DFT results

L12 Ni$_{3}$Ge, at 4 GPa
functional: GGA-PBE
avg. Fermi velocity v$_{F}$: 1.666 10⁵ m/s

zinc-blende GaP, +1.6% biaxial strain in the (001) plane
functional: GGA-PBEsol
density ρ: 4.095 g/cc
nearest-neighbor distance averaged over all atoms: 2.368 Å
shortest Ga–neighbor distance in the first coordination shell: 2.368 Å
maximum distance from Ga to its first-shell neighbors: 2.368 Å
strain perpendicular to the (001) plane: -1.448 %
expt.: unstrained GaP (cubic -43m, F-43m): density = 4130 kg/m³

Ga$_{2}$PAs [R$\bar{3}$m, rhombohedral]
functional: GFN1-xTB (tight binding)
compression modulus: 74 GPa

BaCu2Se2 [I4/mmm]
functional: r²SCAN
volume: 22 Å³/atom
expt.: volume = 21.52 Å³/atom (diffraction)

rock-salt BaTe [Fm-3m], +2% biaxial strain in the (110) plane
functional: WC
calculated E$_{g}$: 1.4 eV

MgZn$_{2}$O$_{3}$ [I4/mmm, tetragonal], -2.25% uniaxial strain along [001]
functional: LDA
calculated direct band gap: 3.084 eV
expt.: MgZn2O3 (alloy, P63mc): band gap = 3.99 eV (film, optical transmission)

BeZnTe$_{2}$ [P$\bar{4}$m2, tetragonal]
functional: GGA-PBE
calculated E$_{g}$: 1.7 eV

hcp Hf
functional: GGA-PBEsol
volume: 22 Å³/atom
expt.: volume = 22.35 Å³/atom (diffraction)